Cu3SbSe4 [I-42m]
functional: DFT (PBEsol)
min. optical phonon freq. at Γ (imag. as negative): 58.59 cm⁻¹

ordered VSi₀.₅Ge₀.₅ [P2₁]
functional: r2SCAN meta-GGA
mean bond length at the Ge site for 13-fold coordination: 2.748 angstrom
mean bond length at the Si site for 13-fold coordination: 2.738 angstrom

lutetium indium selenide (LuInSe₂) [R3m], (0001)-plane biaxial strain: +0.5%
functional: HSE06 hybrid DFT
ε⊥ (normal to the (0001) plane): -0.287 %

cesium calcium bromide (CsCaBr₃) [P4/mbm]
functional: DFT-LDA
calculated E_gap: 4.1 eV

La2PtGe [Amm2]
functional: r2SCAN meta-GGA
electrical resistivity at 300 K: 52 μΩ-cm

Co₂CuAl intermetallic [I4/mmm]
functional: EAM (force field)
elastic tensor component C44: 56.29 GPa
Voigt-Reuss-Hill Poisson ratio ν_VRH: 0.337
vL (polycrystal): 4.484 km s⁻¹
polycrystalline shear wave velocity: 2.225 km s⁻¹
θD from the mean sound velocity: 320.0 K

zinc gallium telluride (ZnGa₂Te₄) [R3̄m]
functional: TM
remark: doubtful: it includes the strain energy of another functional's geometry
ΔHf: -0.2 eV per atom

tungsten hafnium molybdenum sulfide (WHfMo₂S₈) [P6̄m2]
functional: r2SCAN+D3(BJ)
lattice parameter a: 3.255 angstrom
lattice constant c: 24.66 angstrom
ρ_calc: 5.950 g cm⁻³
mean nearest-neighbor separation: 2.438 angstrom

ZnAlGaSe₃Te [P1]
functional: r2SCAN meta-GGA
volume per atom: 26 Å³/atom

ZnIr₂Sn₂ intermetallic [P3̄m1], cell parameters taken from MgIr₂Sn₂
functional: MS0
average DOS within approximately ±0.2 eV of the Fermi level: 0.440 states/eV per atom

ordered GeS₀.₆Se₀.₄ [Immm]
functional: MACE-MPA-0 (machine-learned potential)
min. optical phonon freq. at Γ (imag. as negative): -99.75 cm⁻¹

wurtzite GaP [P63mc], +3.6% biaxial strain in the (10-10) plane
functional: DFT (PBEsol)
volume per atom: 21 Å³/atom
experiment: unstrained GaP (F-43m): volume = 20.24 Å³/atom (diffraction)

HfVI6 [P-31m]
functional: rVV10
remark: not the ground state
elastic tensor component C44: 5.28 GPa
largest local spin magnetic moment μ_spin: 2.567 Bohr magnetons
Voigt-Reuss-Hill Poisson ratio ν_VRH: 0.266

In5AlAs6 [P3m1], -2.25% uniaxial strain along [1-100]
functional: DFT (PBEsol)
min. optical phonon freq. at Γ (imag. as negative): 27.30 cm⁻¹

MgCN2 [R-3m], -1% uniaxial strain along [0001]
functional: HSE06 hybrid DFT
average Poisson strain: 0.317 %

Nb₅Pd intermetallic [Cmmm], under biaxial strain of +2% in the (010) plane, other dimensions fixed
functional: r2SCAN+D3(BJ)
average DOS within approximately ±0.2 eV of the Fermi level: 0.856 states/eV per atom
elastic strain energy: 17.05 meV atom⁻¹
mean in-plane stress (negative in compression): 7.620 GPa

BaMnSO [P21/m]
functional: EV93
net spin moment: 0.0 μ_B/atom

SrAgGaN [P4/nmm], on the lattice of SrCuGaN
functional: DFT (PBEsol)
electrical resistivity at 300 K: 21 μΩ-cm

scandium yttrium bismuth oxide (Sc₆YBiO₁₂) [R3̄]
functional: MACE-MPA-0 (machine-learned potential)
min. optical phonon freq. at Γ (imag. as negative): 35.29 cm⁻¹

magnesium oxide (MgO) [P3m1]
functional: GW (G₀W₀@HSE06)
calculated direct gap Eg,dir: 6.715 eV
experiment: MgO (magnesia, Fm-3m): band gap = 7.8 eV

Ga₂Ge₂O₇ [C2/m]
functional: SevenNet-l3i5 (machine-learned potential)
bulk modulus B: 141 GPa

FeSi-type RuSi [P2₁3]
functional: r2SCAN meta-GGA
calculated direct gap Eg,dir: 0.396 eV
experiment: band gap = 0.31 eV (activated resistivity)

NiPt intermetallic [Pm3̄m]
functional: r2SCAN meta-GGA
ρ_calc: 16.31 g cm⁻³
mean nearest-neighbor separation: 2.560 angstrom
lattice parameter a: 2.956 angstrom
mean bond length between the Pt site and its 8 nearest neighbours: 2.560 angstrom

cadmium lead telluride (CdPbTe₂) [R3̄m]
functional: DFT-LDA
G_Hill: 21.68 GPa
E_Hill: 57.48 GPa
elastic tensor component C11: 82.30 GPa
elastic tensor component C12: 38.83 GPa
elastic tensor component C13: 44.46 GPa
elastic tensor component C33: 74.76 GPa